{"formula": "CaPbHf₂O₆", "sg": "P4/mmm, No. 123", "xc": "HSE06@PBE", "calculated smallest direct gap [eV]": 4.485}
{"formula": "In2GaAlN4", "sg": "P3m1", "case": "-0.5% biaxial strain in the (0001) plane", "xc": "GW (G₀W₀@PBEsol)", "calculated smallest direct gap [eV]": 1.104}
{"formula": "GeBrI", "case": "free-standing 2D crystal", "xc": "HSE06@PBE", "calculated smallest direct gap [eV]": 3.512}
{"formula": "vacancy-ordered double perovskite Rb₂SnBr₆", "case": "-0.75% (001) biaxial strain", "xc": "GGA-PBEsol", "calculated smallest direct gap [eV]": 1.055}
{"formula": "Mg₃Zn₅O₈", "sg": "Pm, No. 6", "xc": "GGA-PBE", "calculated smallest direct gap [eV]": 1.554}
{"formula": "GaAlN₂", "sg": "P3m1, No. 156", "case": "+1.6% (0001) biaxial strain, out-of-plane dimension fixed", "xc": "HSE06@PBE", "calculated smallest direct gap [eV]": 3.735}
{"formula": "Pb₂F₃Cl", "sg": "R3m, No. 160", "xc": "HSE06@PBE", "calculated smallest direct gap [eV]": 5.276}
{"formula": "TiSiC2", "sg": "P63mc", "xc": "PBE0", "calculated smallest direct gap [eV]": 2.743}
{"formula": "defect chalcopyrite CdGa₂Te₄", "sg": "I4̄, No. 82", "xc": "HSE06@PBE", "calculated smallest direct gap [eV]": 1.667}
{"formula": "Ge₂Sb₂Te₅", "sg": "Cm, No. 8", "case": "-1% (001) biaxial strain", "experimental value": "unstrained Ge2Sb2Te5 (alloy, P-3m1): optical gap 0.5 eV (optical absorption edge)", "xc": "GGA-PBE", "remark": "doubtful: the gap is so narrow that the bands may be crossed or inverted", "calculated smallest direct gap [eV]": 0.123}
{"formula": "Zr4HfO10", "sg": "Immm", "xc": "GGA-PBEsol", "calculated smallest direct gap [eV]": 3.476}
{"formula": "InAl2AsP2", "sg": "Cm", "xc": "GW (G₀W₀@LDA)", "calculated smallest direct gap [eV]": 2.301}
{"formula": "2H-WSSe", "experimental value": "WSSe (alloy, P63/mmc): optical gap 1.77 eV (1 layer, micro-photoluminescence peak)", "xc": "GW (G₀W₀@PBE)", "calculated smallest direct gap [eV]": 2.184}
{"formula": "HfZr2GeO8", "sg": "P-4m2", "case": "at 12 GPa", "xc": "GGA-PBEsol", "calculated smallest direct gap [eV]": 1.319}
{"formula": "HfSiO₄", "sg": "P2₁/c, No. 14", "xc": "GW (G₀W₀@PBE)", "calculated smallest direct gap [eV]": 4.853}
{"formula": "ZrTi₃O₈", "sg": "C222, No. 21", "xc": "HSE06", "calculated smallest direct gap [eV]": 3.794}